Calculated properties

WC run on Pb2CGe (space group R3m) finished: cell volume per atom = 25.6 Å³/atom
r²SCAN+D3(BJ) run on calcium dihydride (CaH2) (space group Fm-3m) finished: cell volume per atom = 13.0 Å³/atom [experiment: CaH2 (Pnma): volume = 12.23 Å³/atom (293 K, diffraction)]
PET-OMAD-S (machine-learned potential) run on In2AlGaSb2As2 (space group Pm), 1:1 superlattice finished: cell volume per atom = 28.5 Å³/atom
MACE-MPA-0 (machine-learned potential) run on Ga3PAs2 (space group I-4m2) finished: cell volume per atom = 22.7 Å³/atom